Compound  Symmetry  Case  observed  Method  Remark  Result
AlB2P3  Cmcm  -  -  r2SCAN meta-GGA  -  computed smallest direct gap 0.977 eV
Ga2AlPAs2  Imm2  +2.4% uniaxial strain along [001]  -  HSE06@PBE  -  computed smallest direct gap 1.685 eV
YAlO3  R-3c  -  -  r2SCAN meta-GGA  -  conduction-band effective mass 1.05 m_e
wurtzite ZnS  P63mc  -  volume 19.81 Å³/atom (diffraction)  r2SCAN meta-GGA  -  cell volume per atom 20 Å³/atom
ZnV2O6  C2  at a pressure of 15 GPa  ZnV2O6 (C2): optical gap 2.09 eV (from a Tauc plot for an indirect gap, at an unstated temperature, by diffuse reflectance, on a powder)  HSE06+D3(BJ)  -  computed electronic band gap 3.4 eV
Cu2TiWO6  R-3  -  -  DFT (PBEsol)  doubtful: the gap is so narrow that the bands may be crossed or inverted  computed smallest direct gap 0.213 eV
LaYGa2O6  P4/mmm  -  -  DFT (PBEsol)  -  calculated density 6.849 g/cm3; average nearest-neighbor distance 2.070 Å; unit-cell edge length a 5.420 Å; unit cell dimension c 3.824 Å; ⟨d⟩ from the Ga site to its 6 NNs 1.915 Å
quaternary Heusler RuFeCoSi  -  -  -  MACE-MPA-0 (machine-learned potential)  -  isotropic aggregate VP 6.704 km/s; polycrystalline shear wave velocity 3.457 km/s; Debye characteristic temperature from elastic data 500.9 K
LiTa3O8  Pmmn  -  -  DFT (PBEsol)  -  harmonic average of the effective mass of holes over crystal directions 2.253 m_e
PbGeO4  Pmn2_1  -  -  DFT (PBEsol)  -  computed smallest direct gap 0.312 eV
Ge4NBr4Cl  -  sheet  -  SCAN  doubtful  E_vac − E_VBM 5.9 eV
FeB-type TiSi  -  at a pressure of 7.5 GPa  -  DFT (PBEsol)  -  cell volume per atom 14 Å³/atom
InB7P5As3  Cm  -  -  DFT (PBE)  -  DOS within ~0.4 eV of EF 0.057 states/eV per atom
Mo2C  Pbcn  +3% [100] uniaxial strain, lateral dimensions fixed  -  PET-MAD-S 1.6 (machine-learned potential)  -  ΔE vs. the undeformed cell 12.87 meV atom⁻¹; uniaxial stress (+ tensile, − compressive) 10.80 GPa
PtS2  -  free-standing 2D crystal  -  DFT-LDA  without LO-TO splitting  ω_max(Γ) 342 cm^-1
GaP  -  -  Poisson's ratio 0.307 (zincblende), Knoop hardness 8.24 GPa, longitudinal speed of sound 6.32 km/s (298 K), transverse speed of sound 3.75 km/s, Debye temperature 450 K (zincblende, 0 K)  rSCAN  -  Poisson's ratio (Hill) 0.245; hardness (Vickers, empirical estimate) 8.515 GPa; isotropic aggregate VP 6.406 km/s; polycrystalline shear wave velocity 3.722 km/s; Debye characteristic temperature from elastic data 449.0 K
HfTi3Si4  Pm  ε_biax = -0.75% in the (001) plane  -  DFT (PBE)  -  longest Ti bond length in the first coordination shell 2.850 Å; strain along the (001) plane normal 0.664 %
ilmenite (TiFeO3)  -  -1% strain applied along the [0001] axis  unstrained TiFeO3 (R-3): volume 10.53 Å³/atom (diffraction)  SevenNet-0 (machine-learned potential)  -  cell volume per atom 11 Å³/atom
CaCo2O4  C2/c  -  -  DFT (PBE)  not the ground state  E_form -1.5 eV atom⁻¹
hcp Ti  -  +2.25% [0001] uniaxial strain, lateral dimensions fixed  -  DFT (PBEsol)  -  DOS within ~0.2 eV of EF 1.097 states/eV per atom; mean Fermi velocity ⟨vF⟩ 2.684 10⁵ m/s; ΔE vs. the undeformed cell 4.990 meV atom⁻¹; uniaxial stress (+ tensile, − compressive) 4.287 GPa
Co3PtGeSi3  R3  ε_biax = -1.2% in the (0001) plane  -  PET-MAD-S 1.6 (machine-learned potential)  -  cell volume per atom 12 Å³/atom
In3Ga2AlSb6  Cm  +1.5% biaxial strain in the (001) plane, other dimensions held  -  DFT (PBEsol)  -  ΔE vs. the undeformed cell 4.709 meV atom⁻¹; ⟨σ∥⟩ (tension positive) 1.582 GPa
AgBaLaTeO6  F-43m  -  -  r2SCAN meta-GGA  -  unit-cell edge length a 8.361 Å; calculated density 6.905 g/cm3; average nearest-neighbor distance 2.161 Å
L12 Cu3Al  Pm-3m  -  Cu3Al (bcc, Im-3m): Young's modulus 81.4 GPa (polycrystal, 873 K)  PET-MAD-S 1.6 (machine-learned potential)  -  Hill-averaged shear modulus GH 62.45 GPa; E_VRH 161.1 GPa; elastic constant C11 163.3 GPa; elastic constant C12 110.0 GPa; elastic constant C44 109.1 GPa; Poisson's ratio (Hill) 0.290